Calculated properties

Cd4Ti8N7 [P-3m1], face: (0 1 5)
functional: r2SCAN
Wulff-shape surface energy Σγ_hkl A_hkl/ΣA_hkl: 0.78 J m-2
Wulff area fraction of the main facet family: 59 %
flatness of the Wulff construction: 3.07
elongation ratio of the Wulff shape: 1
sphericity (Wulff construction): 0.70
E_f of a 5 nm nanoparticle: -1.362 eV per atom

Ru2IrPt2Au2 [I4/mmm]
functional: r2SCAN
average volume per atom: 15.2 Å³ per atom

K2Mo3O10 (potassium trimolybdate) [C2/c]
functional: r2SCAN
average volume per atom: 16.3 Å³ per atom
experiment: volume 16.02 Å³/atom (diffraction)

CsNb3O6 [R-3]
functional: r²SCAN+rVV10
magnetic moment per atom: 0.00 μ_B/atom